DFT results

r²SCAN predicts that rhombohedral Zr2RhZn16 in R3m (remark: metallic, and in good metals electrons carry most of the heat) has a bulk over shear modulus of 1.89, a longitudinal sound speed of 4.98 km/s, a transverse sound speed of 2.77 km/s, a mean sound speed of 3.09 km/s, a Debye temperature of 376 K and a minimum lattice thermal conductivity of 0.98 W/(m K).

r²SCAN predicts that Y3PdGa5 in P-62m (remark: metallic, and in good metals electrons carry most of the heat) has a bulk over shear modulus of 1.46, a longitudinal sound speed of 5.12 km/s, a transverse sound speed of 3.06 km/s, a mean sound speed of 3.39 km/s, a Debye temperature of 374 K and a minimum lattice thermal conductivity of 0.86 W/(m K).

r²SCAN predicts that tetragonal La2Rh4AlSi3 in P-4m2 (remark: metallic, and in good metals electrons carry most of the heat) has a bulk over shear modulus of 3.16, a longitudinal sound speed of 5.25 km/s, a transverse sound speed of 2.48 km/s, a mean sound speed of 2.79 km/s, a Debye temperature of 318 K and a minimum lattice thermal conductivity of 0.83 W/(m K).

r²SCAN gives tetragonal Y2Ag3AuAl4 in P-4m2 (remark: metallic, and in good metals electrons carry most of the heat) a bulk over shear modulus of 2.79, a longitudinal sound speed of 4.56 km/s, a transverse sound speed of 2.25 km/s, a mean sound speed of 2.52 km/s, a Debye temperature of 278 K and a minimum lattice thermal conductivity of 0.69 W/(m K).

r²SCAN predicts that Rh4PdPt2 in R-3m (remark: metallic, and in good metals electrons carry most of the heat) has a bulk over shear modulus of 2.18, a longitudinal sound speed of 5.17 km/s, a transverse sound speed of 2.76 km/s, a mean sound speed of 3.09 km/s, a Debye temperature of 378 K and a minimum lattice thermal conductivity of 1.0 W/(m K).

r²SCAN predicts that cubic BaPd3S4 in Pm-3n (remark: metallic, and in good metals electrons carry most of the heat) has a bulk over shear modulus of 2.08, a longitudinal sound speed of 5.00 km/s, a transverse sound speed of 2.71 km/s, a mean sound speed of 3.02 km/s, a Debye temperature of 330 K and a minimum lattice thermal conductivity of 0.78 W/(m K).

r²SCAN predicts that Zr3Ti13 in Amm2 (remark: metallic, and in good metals electrons carry most of the heat) has a bulk over shear modulus of 2.41, a longitudinal sound speed of 5.83 km/s, a transverse sound speed of 3.01 km/s, a mean sound speed of 3.37 km/s, a Debye temperature of 380 K and a minimum lattice thermal conductivity of 0.94 W/(m K).

r²SCAN predicts that rhombohedral Y8Ge3PSe4 in R-3m (remark: metallic, and in good metals electrons carry most of the heat) has a bulk over shear modulus of 1.45, a longitudinal sound speed of 5.18 km/s, a transverse sound speed of 3.10 km/s, a mean sound speed of 3.43 km/s, a Debye temperature of 351 K and a minimum lattice thermal conductivity of 0.75 W/(m K).

In the lab, ErSb (Fm-3m) shows a mean speed of sound of 2.4 km/s (rocksalt, ceramic, 300 K, pulse-echo ultrasound) and a Debye temperature of 237 K. r2SCAN+rVV10 gives rock-salt erbium antimonide in Fm-3m (remark: metallic, and in good metals electrons carry most of the heat) a bulk over shear modulus of 1.56, a longitudinal sound speed of 3.90 km/s, a transverse sound speed of 2.29 km/s, a mean sound speed of 2.54 km/s, a Debye temperature of 247 K and a minimum lattice thermal conductivity of 0.51 W/(m K).

r²SCAN gives BaFeGaAl2 in P4/mmm (remark: metallic, and in good metals electrons carry most of the heat) a bulk over shear modulus of 1.16, a longitudinal sound speed of 5.05 km/s, a transverse sound speed of 3.20 km/s, a mean sound speed of 3.52 km/s, a Debye temperature of 379 K and a minimum lattice thermal conductivity of 0.83 W/(m K).

r²SCAN predicts that monoclinic Sr3Zn4Ga2 in C2/m (remark: metallic, and in good metals electrons carry most of the heat) has a bulk over shear modulus of 1.85, a longitudinal sound speed of 3.81 km/s, a transverse sound speed of 2.13 km/s, a mean sound speed of 2.37 km/s, a Debye temperature of 244 K and a minimum lattice thermal conductivity of 0.54 W/(m K).

r²SCAN predicts that monoclinic In5S5Cl in P21/m has a bulk over shear modulus of 1.94, a longitudinal sound speed of 3.65 km/s, a transverse sound speed of 2.02 km/s, a mean sound speed of 2.25 km/s, a Debye temperature of 230 K and a minimum lattice thermal conductivity of 0.51 W/(m K).

r²SCAN predicts that tetragonal MnPd9Ag2 in P4/mmm (remark: metallic, and in good metals electrons carry most of the heat) has a bulk over shear modulus of 3.23, a longitudinal sound speed of 4.51 km/s, a transverse sound speed of 2.11 km/s, a mean sound speed of 2.38 km/s, a Debye temperature of 286 K and a minimum lattice thermal conductivity of 0.79 W/(m K).

r²SCAN gives orthorhombic Nb4BC2 in Cmcm (remark: metallic, and in good metals electrons carry most of the heat) a bulk over shear modulus of 1.86, a longitudinal sound speed of 7.66 km/s, a transverse sound speed of 4.29 km/s, a mean sound speed of 4.77 km/s, a Debye temperature of 610 K and a minimum lattice thermal conductivity of 1.7 W/(m K).

r²SCAN predicts that Cu3FeSe4 in Pmn21 (remark: metallic, and in good metals electrons carry most of the heat) has a bulk over shear modulus of 4.10, a longitudinal sound speed of 4.08 km/s, a transverse sound speed of 1.75 km/s, a mean sound speed of 1.98 km/s, a Debye temperature of 215 K and a minimum lattice thermal conductivity of 0.56 W/(m K).

r²SCAN gives orthorhombic Mg5Al2 in Ibam (remark: metallic, and in good metals electrons carry most of the heat) a bulk over shear modulus of 1.91, a longitudinal sound speed of 6.44 km/s, a transverse sound speed of 3.58 km/s, a mean sound speed of 3.98 km/s, a Debye temperature of 429 K and a minimum lattice thermal conductivity of 0.99 W/(m K).

r²SCAN predicts that tetragonal La5AgZn4 in P4/mmm (remark: metallic, and in good metals electrons carry most of the heat) has a bulk over shear modulus of 2.04, a longitudinal sound speed of 3.55 km/s, a transverse sound speed of 1.93 km/s, a mean sound speed of 2.15 km/s, a Debye temperature of 215 K and a minimum lattice thermal conductivity of 0.46 W/(m K).

r2SCAN+U predicts that AlVO3 in P21/m has a bulk over shear modulus of 1.80, a longitudinal sound speed of 7.86 km/s, a transverse sound speed of 4.44 km/s, a mean sound speed of 4.94 km/s, a Debye temperature of 665 K and a minimum lattice thermal conductivity of 1.9 W/(m K).

r2SCAN+U predicts that huntite-type YFe3(BO3)4 in R32 has a bulk over shear modulus of 2.99, a longitudinal sound speed of 8.02 km/s, a transverse sound speed of 3.86 km/s, a mean sound speed of 4.34 km/s, a Debye temperature of 600 K and a minimum lattice thermal conductivity of 1.9 W/(m K).

r2SCAN+rVV10 gives monoclinic C12H8Eu2N4O14 in C2/c a bulk over shear modulus of 1.88, a longitudinal sound speed of 4.22 km/s, a transverse sound speed of 2.36 km/s, a mean sound speed of 2.62 km/s, a Debye temperature of 349 K and a minimum lattice thermal conductivity of 0.99 W/(m K).

r2SCAN+rVV10 gives cubic cesium strontium chloride in Pm-3m a bulk over shear modulus of 2.04, a longitudinal sound speed of 3.67 km/s, a transverse sound speed of 2.00 km/s, a mean sound speed of 2.23 km/s, a Debye temperature of 202 K and a minimum lattice thermal conductivity of 0.39 W/(m K).

r2SCAN+rVV10 predicts that cubic Na3SbSe3 in P213 has a bulk over shear modulus of 1.80, a longitudinal sound speed of 3.21 km/s, a transverse sound speed of 1.81 km/s, a mean sound speed of 2.01 km/s, a Debye temperature of 204 K and a minimum lattice thermal conductivity of 0.44 W/(m K).

r²SCAN predicts that cubic Cs3IrH6 in Fm-3m has a bulk over shear modulus of 1.83, a longitudinal sound speed of 2.78 km/s, a transverse sound speed of 1.56 km/s, a mean sound speed of 1.74 km/s, a Debye temperature of 194 K and a minimum lattice thermal conductivity of 0.46 W/(m K).

r²SCAN predicts that Ti6MnIn2 in P-62m (remark: metallic, and in good metals electrons carry most of the heat) has a bulk over shear modulus of 1.83, a longitudinal sound speed of 5.40 km/s, a transverse sound speed of 3.04 km/s, a mean sound speed of 3.38 km/s, a Debye temperature of 384 K and a minimum lattice thermal conductivity of 0.93 W/(m K).

r2SCAN+rVV10 predicts that orthorhombic ordered BaTe0.5Se0.5 in Pmmn has a bulk over shear modulus of 1.73, a longitudinal sound speed of 3.55 km/s, a transverse sound speed of 2.03 km/s, a mean sound speed of 2.26 km/s, a Debye temperature of 197 K and a minimum lattice thermal conductivity of 0.36 W/(m K).

r²SCAN gives tetragonal LaScGa2 in P4/mmm (remark: metallic, and in good metals electrons carry most of the heat) a bulk over shear modulus of 1.90, a longitudinal sound speed of 4.42 km/s, a transverse sound speed of 2.46 km/s, a mean sound speed of 2.74 km/s, a Debye temperature of 289 K and a minimum lattice thermal conductivity of 0.65 W/(m K).

As measured, LaPt0.5Si1.5 (alloy, hexagonal AlB2-type, P6/mmm) has a Debye temperature of 353 K (calorimetric, specific heat). r²SCAN gives orthorhombic La2PtSi3 in Fmmm (remark: metallic, and in good metals electrons carry most of the heat) a bulk over shear modulus of 1.55, a longitudinal sound speed of 5.19 km/s, a transverse sound speed of 3.05 km/s, a mean sound speed of 3.38 km/s, a Debye temperature of 359 K and a minimum lattice thermal conductivity of 0.80 W/(m K).

r²SCAN gives hexagonal Hf2RuAl3 in P63/mmc (remark: metallic, and in good metals electrons carry most of the heat) a bulk over shear modulus of 1.53, a longitudinal sound speed of 5.70 km/s, a transverse sound speed of 3.36 km/s, a mean sound speed of 3.73 km/s, a Debye temperature of 434 K and a minimum lattice thermal conductivity of 1.1 W/(m K).

r2SCAN+U predicts that monoclinic Sr3CrSn2O9 in C2/m has a bulk over shear modulus of 1.74, a longitudinal sound speed of 7.04 km/s, a transverse sound speed of 4.01 km/s, a mean sound speed of 4.46 km/s, a Debye temperature of 570 K and a minimum lattice thermal conductivity of 1.5 W/(m K).

r²SCAN predicts that orthorhombic LaPd2Cu3 in Cmmm (remark: metallic, and in good metals electrons carry most of the heat) has a bulk over shear modulus of 2.47, a longitudinal sound speed of 4.64 km/s, a transverse sound speed of 2.38 km/s, a mean sound speed of 2.66 km/s, a Debye temperature of 311 K and a minimum lattice thermal conductivity of 0.81 W/(m K).

r²SCAN predicts that orthorhombic Cs3IO5 in Cmcm has a bulk over shear modulus of 2.12, a longitudinal sound speed of 3.07 km/s, a transverse sound speed of 1.65 km/s, a mean sound speed of 1.85 km/s, a Debye temperature of 196 K and a minimum lattice thermal conductivity of 0.45 W/(m K).

r2SCAN+U gives triclinic NiRhF4 in P-1 a bulk over shear modulus of 2.56, a longitudinal sound speed of 5.29 km/s, a transverse sound speed of 2.68 km/s, a mean sound speed of 3.01 km/s, a Debye temperature of 395 K and a minimum lattice thermal conductivity of 1.2 W/(m K).